DFT results

Co3Ba4O9 (Imm2, orthorhombic)
functional: r2SCAN+U
volume: 14.4 Å³/atom

CrMnBeS4 (Pnma, orthorhombic)
functional: r2SCAN
volume: 16.8 Å³/atom

CsPd6S3 (Cmmm)
functional: r2SCAN
volume: 21.8 Å³/atom

Mn3B (I4/mcm)
functional: r2SCAN
volume: 10.8 Å³/atom

HfCdTeO6 (R3, rhombohedral)
functional: r2SCAN+D3
volume: 12.7 Å³/atom

TiCuAs (P4/nmm)
functional: r2SCAN
volume: 14.4 Å³/atom

TlPbO2Cl (P21/m)
functional: HSE06
volume: 23.9 Å³/atom

SrCu3O4 (Cmmm)
functional: r2SCAN
volume: 13.3 Å³/atom

Cs2MnF5 (P4/mmm)
functional: r2SCAN+U+rVV10
volume: 21.0 Å³/atom

KAuI3 (I4/mmm)
functional: r2SCAN+rVV10
volume: 39.3 Å³/atom
lab value: KAuI3 (P21/c): volume 39.01 Å³/atom (diffraction)

H3Cl3O2 (Cm, monoclinic)
functional: rev-vdW-DF2
volume: 17.2 Å³/atom

YCo3NiCu (P-6m2)
functional: r2SCAN
volume: 13.7 Å³/atom

Ni2TlS2 (I4/mmm, tetragonal)
functional: PBE
volume: 18.7 Å³/atom
lab value: volume 18.36 Å³/atom (diffraction)

CuAgBaTe2 (Pnma, orthorhombic)
functional: r2SCAN+rVV10
volume: 27.4 Å³/atom

AgPdMg (P-3m1, trigonal)
functional: r2SCAN
volume: 16.4 Å³/atom

RhV (Pm-3m, cubic)
functional: r2SCAN
volume: 13.9 Å³/atom
lab value: RhV (P4/mmm): volume 13.58 Å³/atom (diffraction)

Cs2HgCl4 (cesium tetrachloromercurate) (Ama2, orthorhombic)
functional: r2SCAN
volume: 38.4 Å³/atom
lab value: Cs2HgCl4 (Pnma): volume 35.38 Å³/atom (diffraction)

Co(SCN)2 (cobalt thiocyanate) (P-1, triclinic)
functional: r2SCAN+rVV10
volume: 15.1 Å³/atom
lab value: Co(SCN)2 (C2/m): volume 16.72 Å³/atom (300 K, diffraction)

CdLiCsS2 (P3m1, trigonal)
functional: r2SCAN
volume: 26.2 Å³/atom

AlNi16Co6Lu6 (Fm-3m, cubic)
functional: PBEsol
volume: 13.2 Å³/atom

Li2Zn3 (P4132)
functional: r2SCAN
volume: 13.7 Å³/atom

Mn4CuLa3O12 (R32, rhombohedral)
functional: r2SCAN+U
volume: 11.3 Å³/atom

(C2H4O)2(Cl2) (P-1, triclinic)
functional: r2SCAN+D4
volume: 11.9 Å³/atom

Cs2Ga2GeAs4 (Ibam)
functional: r2SCAN
volume: 29.6 Å³/atom

Sr2HfZrO6 (I4/m)
functional: r2SCAN
volume: 13.8 Å³/atom

V2La3N6 (I4/mmm, tetragonal), non-spin-polarized
functional: r2SCAN
volume: 13.8 Å³/atom
lab value: V2La3N6 (I4/mmm): volume 14.01 Å³/atom (diffraction)

Zn2Sc2C5N10 (C2/m, monoclinic)
functional: r2SCAN+D4
volume: 12.0 Å³/atom

TaZrN2 (Pnma, orthorhombic)
functional: r2SCAN
volume: 11.4 Å³/atom

Al3Co5Zr3 (P3m1, trigonal)
functional: PBE
volume: 14.8 Å³/atom

Ga3AsS3 (Cm, monoclinic)
functional: r2SCAN
volume: 22.6 Å³/atom

Tl2PtCl6 (thallium hexachloroplatinate) (Fm-3m, cubic)
functional: HSEsol
volume: 25.6 Å³/atom
lab value: volume 25.79 Å³/atom (diffraction)

Na2MnB2O5 (Aea2)
functional: PBE
volume: 13.8 Å³/atom